GaAl6P4As3 (R3m), -2% biaxial strain in the (11-20) plane by DFT-PBEsol -> volume 20.8 Å³ per atom
MgSc₂Cd (P4/mmm) by DFT-PBEsol -> volume 21.6 Å³ per atom
In₂AlGaB₂N₆ (P1), at p = 1.5 GPa by DFT-PBEsol -> volume 11.0 Å³ per atom
La2CdCuSi2 (P-6m2) by DFT (LDA) -> volume 22.0 Å³ per atom
K2PtCl6-type Rb₂TiCl₆ by DFT (LDA) -> volume 24.2 Å³ per atom [measured: volume = 27.13 Å³/atom (diffraction)]
Co₃NiMn₄ (Im-3m) by PET-OMat-S (machine-learned potential) -> volume 11.9 Å³ per atom
MgInCl₃ (Pm-3m) by SevenNet-0 (machine-learned potential) -> volume 25.1 Å³ per atom
BaAlF6 (Fm-3m) by WC -> volume 21.2 Å³ per atom
BaY2O2 (I4/mmm) by DFT-HSE06 -> volume 29.0 Å³ per atom
In₈As₅Sb₃ (R3m) by PET-OMAD-S (machine-learned potential) -> volume 30.6 Å³ per atom
Cd₂Hg₂ZnSe₅ (R3m), biaxially strained by +2.4% in the (10-10) plane by DFT-PBEsol -> volume 27.8 Å³ per atom
Ba2TaO4 (I4/mmm), at 6 GPa by r2SCAN+D3(BJ) -> volume 15.2 Å³ per atom